First-principles data

Formula; Space group; System; Method; Remark; Result; expt.
Ta2TiN3; Cm; -; LDA; -; calculated band gap E_g 0.00 eV; -
Fr2NbSeBr5; I4mm; -; PET-MAD-S 1.6 (machine-learned potential); -; E_form -1.61 eV/atom; -
C15 CaAl2; -; -; MS-PBEl; -; density of electronic states g(E) within roughly 0.2 eV on either side of the Fermi level 0.456 states/eV per atom; -
infinite-layer SrCuO2; P4/mmm; +0.75% strain applied along the [100] axis; GGA-PBEsol; without LO-TO splitting; highest-frequency Γ mode without LO–TO splitting 527 cm-1; unstrained SrCuO2 (Cmcm): highest zone-centre phonon 580 cm⁻¹ (single crystal, polarized far-infrared reflectivity fit)
Li3Ru; P63/mmc; -; HSE03; doubtful; volume 14.0 Å³/atom; -
Ni2HfAs2; P-3m1; -; GGA-PBEsol; -; E_form -0.61 eV/atom; -
CaYAgIn; F-43m; -; PET-MAD-S 1.6 (machine-learned potential); -; "polycrystalline longitudinal elastic wave velocity v_l 3.950 km s⁻¹; polycrystalline transverse sound velocity 2.209 km s⁻¹; elastic-constant Debye temperature T_D 248.0 K"; -
ordered BaTe0.75S0.25; Pm-3m; -; HSE; -; calculated direct band gap 2.447 eV; -
ZrMo3S4Se2Te2; P1; -; LDA; doubtful: it includes the strain energy of another functional's geometry; energy of mixing ΔE_mix (reference states: Mo2S2SeTe and Zr2S2SeTe, both in space group Cm) 47.90 meV/atom; -
Sr2Na2AsPO8; Amm2; -; GGA-PBEsol; without LO-TO splitting; highest-frequency Γ mode without LO–TO splitting 1047 cm-1; -
CaAgRhH6; F-43m; +0.75% strain applied along the [001] axis; r²SCAN; without LO-TO splitting; highest-frequency Γ mode without LO–TO splitting 1956 cm-1; -
Cs3At2IBr3Cl3; Cm; -; HSE; -; calculated band gap E_g 2.94 eV; -